Calculated properties

At the DFT (LDA) level, a nanosheet of zirconium nitride bromide shows an EA of 4.80 eV.
In the lab, Co2 In9 K1 (P6/mmm) at ambient pressure shows a volume of 23.63 Å³/atom (293 K, diffraction). According to DFT-r2SCAN, Co2 In9 K1 (space group P6/mmm) (1 GPa) has a mean atomic volume of 23.0 Å3/atom.
In the lab, unstrained CuCl (F-43m) shows a band gap of 3.4 eV. At the DFT-HSE06 level, nantokite (copper(I) chloride) (uniaxially strained by -1% along [001]) shows a computed band gap E_g of 2.43 eV.
At the DFT-PBE level, B2 C1 Mn2 Tm1 (space group I4/mmm) shows a heat of formation of -0.27 eV per atom.
In experiments on unstrained MgIn (P4/mmm), the volume is 23.03 Å³/atom (diffraction). At the PET-OMat-S (machine-learned potential) level, L10 MgIn ((110) in-plane biaxial strain of +2%) (remark: doubtful: it relaxed to a cell whose proportions differ from the given one's by over 8%) shows a mean atomic volume of 23.8 Å3/atom.
According to PET-OMat-S (machine-learned potential), Mg1 Sc7 (space group P-6m2) (+2.4% biaxial strain in (0001), no Poisson relaxation) has a strain energy of 9.888 meV per atom and a mean in-plane stress σ_∥ (positive = tensile) of 2.570 GPa.
According to DFT-PBE, a nanosheet of ordered TlCl0.5I0.5 (isotropic in-plane strain of +1.5%) has a lowest zone-center optical phonon frequency (negative if imaginary) of -44.61 cm⁻¹.
At the DFT-PBEsol level, δ-AuSn (space group P6_3/mmc) (uniaxially strained by +1% along [1-100]) shows a mean density of states in a window of roughly ±0.2 eV centred on E_F of 0.320 states/eV per atom, a mean Fermi speed of 11.29 10⁵ m/s, a strain energy of 0.237 meV per atom and a tension-positive uniaxial stress of 0.383 GPa.
When unstrained PtSe2 (P-3m1) is measured, the volume is 20.18 Å³/atom (diffraction). According to vdW-DF-cx, 1T-platinum diselenide ((0001) in-plane biaxial strain of -1%) has a mean atomic volume of 19.9 Å3/atom.
Measurements on unstrained TeO2 (P41212) find a volume of 14.70 Å³/atom (diffraction). According to PET-OMat-S (machine-learned potential), paratellurite (tellurium dioxide) ((001) in-plane biaxial strain of +1.6%) has a mean atomic volume of 16.2 Å3/atom.
According to PBE+U, CdMnTi2O6 (space group R3) (+1.2% shear strain between [11-20] and [0001]) has a magnetization M of 0.50 μB per atom.
According to PET-OMat-S (machine-learned potential), Ba1 Ca1 O4 V1 (space group I4mm) has a lowest zone-center optical phonon frequency (negative if imaginary) of -54.49 cm⁻¹.
At the DFT-PBE level, As1 H1 Zn2 (space group P4/mmm) shows a c13 of 51.41 GPa, a c33 of 121.9 GPa, a c44 of 31.13 GPa, a VRH Poisson's ratio of 0.349, a v_L (polycrystal) of 4.396 km/s and an isotropic aggregate V_S of 2.119 km/s.
At the DFT-PBEsol level, Hf2 O8 V1 W1 (space group Cmmm) (remark: without LO-TO splitting) shows a highest Γ-point phonon frequency of 793 cm⁻¹.
According to DFT-PBE, ordered Hf0.25Zr0.25Ti0.5O2 (space group C222) has an a-axis length of 5.537 Å, a b-axis lattice constant of 10.21 Å, a lattice parameter c of 5.537 Å, a theoretical density of 5.238 g/cm3 and a mean nearest-neighbour (NN) spacing of 1.998 Å.
According to PBE+U, NaCaCo2F7 (space group Imma) has a highest spin magnetic moment among all atomic sites of 2.790 μB.
At the DFT-PBEsol level, Cu1 O2 Zn1 (space group P3m1) (remark: without LO-TO splitting) shows a highest Γ-point phonon frequency of 507 cm⁻¹.
According to DFT-PBE, Fe1 Ni1 Pt1 (space group P3m1) ((0001) in-plane biaxial strain of -1%) has a mean density of states in a window of roughly ±0.2 eV centred on E_F of 0.855 states/eV per atom, a mean Fermi speed of 4.084 10⁵ m/s, a near-E_F spin polarization of -57.83 %, a highest spin magnetic moment among all atomic sites of 2.807 μB, a strain energy of 3.399 meV per atom and a mean in-plane stress σ_∥ (positive = tensile) of -4.303 GPa.
At the PBEsol+U level, C1 Co2 O1 (space group P-6m2) (remark: doubtful) shows a mean atomic volume of 8.5 Å3/atom.
According to DFT (LDA), ordered Ge0.1Si0.9 (space group I-4m2) has a mean atomic volume of 20.2 Å3/atom.
According to DFT-PBE, cubic SrVO3 (space group Pm-3m) has a mean density of states in a window of roughly ±0.2 eV centred on E_F of 0.339 states/eV per atom.
According to r2SCAN+rVV10, B1 N4 Sb2 Y1 (space group Cm) (6 GPa) has a mean atomic volume of 13.1 Å3/atom.
At the WC level, ordered Ba0.5Sr0.5Au5 (space group P6/mmm) (uniaxially strained by +1.6% along [0001]) (remark: doubtful: it includes the strain energy of another functional's geometry) shows a strain energy of 1.789 meV per atom.
At the optB88-vdW level, Ge1 S1 Se1 (space group P3m1) shows an incompressibility of 37 GPa.
At the PW91 level, Cd1 S2 Sn1 (space group P4/mmm) shows a mean density of states in a window of roughly ±0.2 eV centred on E_F of 0.170 states/eV per atom.
At the MACE-MPA-0 (machine-learned potential) level, lanthanum dicarbide (space group I4/mmm) (with the lattice vectors of YC2) shows a lowest zone-center optical phonon frequency (negative if imaginary) of 299.9 cm⁻¹.
According to DFT-PBE, HfSiO4 (space group F-43m) (+2% biaxial strain in the (111) plane) has a strain energy of 7.395 meV per atom and a mean in-plane stress σ_∥ (positive = tensile) of 2.678 GPa.
At the SevenNet-l3i5 (machine-learned potential) level, rubidium chloride (space group Pm-3m) (uniaxially strained by +1.2% along [110]) shows a lowest zone-center optical phonon frequency (negative if imaginary) of 79.31 cm⁻¹.
At the PET-OMat-S (machine-learned potential) level, HfTa2C2Si (space group P3m1) (remark: without LO-TO splitting) shows a highest Γ-point phonon frequency of 629 cm⁻¹.
Measurements on unstrained MnSn2 (I4/mcm) find a volume of 19.94 Å³/atom (157 K, diffraction). At the DFT-PBEsol level, MnSn2 (space group I4/mcm) (-1.5% biaxial strain in the (100) plane) shows a mean atomic volume of 18.3 Å3/atom.
When unstrained MoN (P63mc) is measured, the volume is 10.01 Å³/atom (diffraction). At the DFT-PBEsol level, molybdenum mononitride (space group P6_3/mmc) ((0001) in-plane biaxial strain of -1.6%) shows a mean atomic volume of 9.6 Å3/atom.
According to PBE+D3(BJ), GeMoN2F4 (space group Amm2) (remark: doubtful) has a CBM effective mass of 3.98 mₑ.